Formula	Space group	Case	Functional	Remark	Result	lab value
V2CS2	P-3m1	neutral C vacancy, 35-atom cell, from the pure elements	r2SCAN	doubtful: it includes the strain energy of another functional's geometry	ΔE<sub>f</sub> 1.59 eV	-
Cs<sub>2</sub>CdF<sub>4</sub>	No. 139	-	HSE06	-	calculated E<sub>g</sub> 6.08 eV	-
Hf<sub>2</sub>AsP(10-10) surface	No. 166	5.3 Å thick film	r2SCAN	-	density of states within about 0.2 eV of the Fermi energy 0.628 states/eV per atom	-
ZrPt3Al2	P63/mmc	Zn substituting for Al, 1 in 12	LDA	doubtful: it includes the strain energy of another functional's geometry	substitution energy 0.95 eV	-
MgCoAs	No. 62	-	PET-OMat-S (machine-learned potential)	-	lowest zone-center optical phonon frequency (negative if imaginary) 85.48 1/cm	-
YSc<sub>2</sub>Ag<sub>3</sub>S<sub>6</sub>	No. 157	-	PBEsol	-	E<sub>f</sub> -1.30 eV atom⁻¹	-
ε-InSe	P-6m2	Re substituting for In (site 1 of 2), 6.25% Re	rVV10	doubtful: the moment doesn't fit the electron count, so bands are partly filled on this k-mesh	total magnetization of the cell 1.556 μB; largest single-site spin moment (m<sub>max</sub>) 0.817 μB	-
Ti5CuNi2	I4/mmm	-	EAM (force field)	doubtful: the cell and its end members may not have kept one structure	E<sub>mix</sub> (ref. Ti<sub>5</sub>Ni<sub>3</sub> and Ti<sub>5</sub>Cu<sub>3</sub>, both Im-3m) 0.467 meV atom⁻¹	-
Ti<sub>3</sub>FeIr<sub>2</sub>	No. 123	-	HSE12	-	density of states within about 0.2 eV of the Fermi energy 0.298 states/eV per atom	-
Ti<sub>6</sub>Al<sub>2</sub>N	No. 164	Ge<sub>Al</sub> defect, substitution level 1/6	LDA	doubtful: it includes the strain energy of another functional's geometry	substitution energy -0.64 eV	-
VW<sub>4</sub>Si<sub>10</sub>(0 0 1) surface	No. 69	11.3 Å thick film	HISS	doubtful: it includes the strain energy of another functional's geometry	surface energy per unit area 2.82 J m-2	-
LaYCd<sub>6</sub>	No. 123	-	vdW-DF2	-	elastic constant C<sub>33</sub> 53.41 GPa; elastic constant C<sub>44</sub> 22.89 GPa; Voigt-Reuss-Hill Poisson ratio ν<sub>VRH</sub> 0.350; longitudinal sound speed in the polycrystalline material 3.039 km/s; transverse acoustic velocity v<sub>T</sub> in polycrystalline form 1.460 km/s; θ<sub>D</sub>^el 164.0 K	-
ZrCu<sub>2</sub>Zn(1 1 0) surface	No. 225	8.7 Å thick film	HSE12s	-	electron work function 3.86 eV	-
Mg<sub>3</sub>Y<sub>3</sub>Pt<sub>2</sub>Al	No. 189	-	HISS+SOC	-	density of states within about 0.2 eV of the Fermi energy 0.547 states/eV per atom	-
Nb<sub>4</sub>AuSiC<sub>2</sub>(11-20) surface	No. 187	7.9 Å thick film	r2SCAN	-	average nearest-neighbor distance ⟨d<sub>NN</sub>⟩ 2.267 Å; slab thickness between the outermost nuclei 6.588 Å; shortest interatomic contact 2.049 Å	-
AcOBr	P4/nmm	(100) surface, 8.5 Å film	HSE06	-	electron affinity (EA) 1.41 eV	-
Hf<sub>3</sub>S<sub>4</sub>Se<sub>2</sub>	No. 157	isolated sheet, 3-layer slab	rev-vdW-DF2	doubtful	ionization energy 6.33 eV	-
chalcopyrite CuBSe<sub>2</sub>	No. 122	Ge<sub>Cu</sub> defect, substitution level 1/10	r2SCAN	-	cell length a 5.397 Å; lattice constant c 9.484 Å; mean dopant-site bond length (CN = 4) 2.624 Å; volume change per atom 2.176 %	-
Pb<sub>4</sub>SnSe<sub>2</sub>Te<sub>3</sub>	No. 44	-	r2SCAN	-	E<sub>f</sub> -0.51 eV atom⁻¹	-
Ca2PtAu	P4/mmm	(110) surface, 7.4 Å film	optB88-vdW	doubtful: it includes the strain energy of another functional's geometry	surface energy per unit area 0.89 J m-2	-
Ta<sub>2</sub>O<sub>5</sub>	No. 65	Mo<sub>Ta</sub> defect, with 12.5% molybdenum	r2SCAN	doubtful: the cells may differ in a second way, such as a distortion that only some of them made, so their differences needn't come from the stated change	mean dopant-site bond length (CN = 6) 1.970 Å; volume change per atom 0.072 %	-
Y<sub>6</sub>ZnTe<sub>3</sub>S<sub>2</sub>	No. 12	-	r2SCAN+SOC	-	density of states within about 0.4 eV of the Fermi energy 0.392 states/eV per atom	-
NbMo<sub>5</sub>	No. 12	-	PBEsol	-	density of states within about 0.2 eV of the Fermi energy 0.531 states/eV per atom; G<sub>Hill</sub> 114.5 GPa; VRH-averaged elastic modulus E 300.1 GPa; Voigt-Reuss-Hill Poisson ratio ν<sub>VRH</sub> 0.310; longitudinal sound speed in the polycrystalline material 6.412 km/s; transverse acoustic velocity v<sub>T</sub> in polycrystalline form 3.361 km/s	-
In<sub>5</sub>P<sub>3</sub>S<sub>3</sub>	No. 6	Tl<sub>In</sub> defect (next to 1 P and 3 S), substitution level 1/15	r2SCAN	-	substitution energy 1.31 eV	-
Nb<sub>5</sub>Mo<sub>4</sub>Al(1 1 0) surface	No. 123	4.6 Å thick film	PBEsol	-	density of states within about 0.2 eV of the Fermi energy 1.127 states/eV per atom	-
KNaGdTaO<sub>5</sub>	No. 129	Cl<sub>O</sub> defect (6-fold site), substitution level 1/20	PBEsol	-	total magnetization of the cell 27 μB; largest single-site spin moment (m<sub>max</sub>) 6.856 μB	-
NiGe	P6/mmm	(10-10) surface, 14.3 Å film	PET-OMat-S (machine-learned potential)	-	surface energy per unit area 1.30 J m-2	-
Au<sub>8</sub>Al	No. 12	-	vdW-DF3-opt2	doubtful: it includes the strain energy of another functional's geometry	E<sub>f</sub> -0.10 eV atom⁻¹	-
Cs2CaMnF6	Fm-3m	-	LDA	-	largest single-site spin moment (m<sub>max</sub>) 4.856 μB	-
La<sub>4</sub>HfZrRu<sub>2</sub>As<sub>4</sub>O<sub>4</sub>	No. 121	-	optB88-vdW	doubtful: it includes the strain energy of another functional's geometry	E<sub>mix</sub> (ref. La<sub>2</sub>ZrRuAs<sub>2</sub>O<sub>2</sub> and La<sub>2</sub>HfRuAs<sub>2</sub>O<sub>2</sub>, both P-4m2) -0.090 meV atom⁻¹	-
DyAgSb2	P4/nmm	-	HISS	-	magnetic moment per atom 1.24 μB per atom	saturation moment per atom 2.525 μB (in a saturating field, in the basal plane, 2 K, magnetisation)
CaNi<sub>2</sub>In<sub>2</sub>(0 1 0) surface	No. 12	8.0 Å thick film	PBEsol	-	density of states within about 0.2 eV of the Fermi energy 0.692 states/eV per atom	-